DFT results

NbTiGe4 in #38, (010) facet, 7.4 Å thick film
functional: r2SCAN
remark: doubtful: it includes the strain energy of another functional's geometry
surface energy: 1.4 J/m²

TiZrSrBaO6 in #216
functional: rigid-ion Morse (force field)
bulk modulus: 171 GPa

Al4PAs2Sb in #25, V_Sb⁰, 32-atom simulation cell, with respect to the elemental phases
functional: PBEsol
formation energy: 2.8 eV

HfGeO4 in #88
functional: HSE06@PBE
calculated band gap: 6.2 eV

MoTa in #65, (100) facet, 11.2 Å thick film
functional: optB88-vdW
remark: doubtful: it includes the strain energy of another functional's geometry
surface energy: 3.4 J/m²

monoclinic NbAlO4, V_O⁰ (site 1 of 4), 36 atoms/cell
functional: PBE
calculated widest gap near the Fermi level: 2.439 eV
calculated gap between filled and empty levels: 1.225 eV

AlFe in #221, (110) facet, 6.2 Å thick film
functional: PBEsol
work function: 4.8 eV

ordered WS1.5Se0.5 in #6, two-dimensional structure, 2-layer slab
functional: LDA
hole mass (harmonic mean over directions): 0.920 m_e

ordered InP0.4As0.6 in #160, (11-20) facet, 6.5 Å thick film
functional: PBE
surface energy: 0.5 J/m²

AgAu2Pt3 in #38
functional: r²SCAN+D3(BJ)
remark: doubtful: it includes the strain energy of another functional's geometry
formation energy: 0.0 eV per atom

RbAgHfTe3 in P21/m, (010) surface, 12.5 Å film
functional: PBE
ionization potential: 4.6 eV

WSSe in P-3m1, sheet, 4 layers
functional: PBE+D3(BJ)
electron affinity: 3.6 eV

AlMo3 in #71, (010) facet, 6.6 Å thick film
functional: PBE
work function: 4.8 eV

Al2Co in #164, (11-20) facet, 6.9 Å thick film
functional: MEAM (force field)
surface energy: 1.5 J/m²

MgCdSSe in P3m1, neutral Mg-on-Cd antisite, 36-atom cell, from the pure elements
functional: r2SCAN
formation energy: -1.5 eV

orthorhombic GeS in Pnma, sheet, 3 layers
functional: vdW-DF-cx
electron affinity: 3.6 eV
expt.: GeS (Pnma): electron affinity 4.11 eV (photoemission ionisation energy minus band gap)

tetragonal CsO2 in I4/mmm, (100) surface, 11.2 Å film
functional: PBE+D3
density of states within about 0.2 eV of the Fermi level: 2.303 states/eV per atom

YAlSc4N6 in Cm
functional: PET-OMat-S (machine-learned potential)
volume: 12 Å³ per atom

KAlTe2 in I4/mcm, Si substituting for Al, under -2% of biaxial strain in the (001) plane, 1 in 8
functional: AM05
remark: doubtful: it includes the strain energy of another functional's geometry
substitution energy: 1.8 eV

Ti2ZrHfO8 in #82, V_Ti⁰ (site 2 of 2), 24-atom simulation cell, with respect to the elemental phases
functional: r2SCAN
remark: doubtful: it includes the strain energy of another functional's geometry
formation energy: 15.6 eV

Cd2In3GaS8 in C2
functional: PBE0
remark: doubtful: it includes the strain energy of another functional's geometry
energy of mixing from CdIn2S4 and CdGa2S4 in the Ama2 structure: 5.590 meV/atom

Bi3Pt2P in #4
functional: HSE06
calculated band gap: 0.0 eV

BIn3Sb2As2 in #38
functional: PBEsol
formation energy: 0.2 eV per atom

Hf3CN2 in #164, V_C⁰, 24-atom simulation cell, with respect to the elemental phases
functional: vdW-DF-cx
remark: doubtful: it includes the strain energy of another functional's geometry
formation energy: 2.3 eV

AlGaO3 in #148, (0001) facet, 17.9 Å thick film
functional: PBE+D3
electron affinity: 3.1 eV

Co in Fm-3m, (110) surface, 7.4 Å film
functional: PBEsol
surface energy: 2.9 J/m²
expt.: Co (Fm-3m): mean surface energy 1.95 J/m² (solid-vapour, near melting point)

MgCdTi2O6 in R3
functional: PBE+U
remark: doubtful
mean electron effective mass: 2.25 electron masses

GaInPSb in #156, (11-20) facet, 8.4 Å thick film
functional: HSE06
ionization potential: 5.3 eV

chalcopyrite MgSiAs2 in #122
functional: PBE
calculated smallest direct gap: 1.258 eV
expt.: optical gap 1.83 eV (at an unstated temperature)

TiBrCl in #129, (100) facet, 4.6 Å thick film
functional: PBEsol
largest spin moment on one atom: 2.122 μB

4H-SnSe2, two-dimensional structure, 3-layer slab
functional: PBE+D3(BJ)
mean distance to the nearest neighbour: 2.726 Å
height between the outermost atoms: 15.27 Å
mean spacing of the layers: 6.037 Å

Al4TaTi in #38, Zn_Al (site 2 of 4), 1 of 24 replaced
functional: PBEsol
substitution energy: 0.1 eV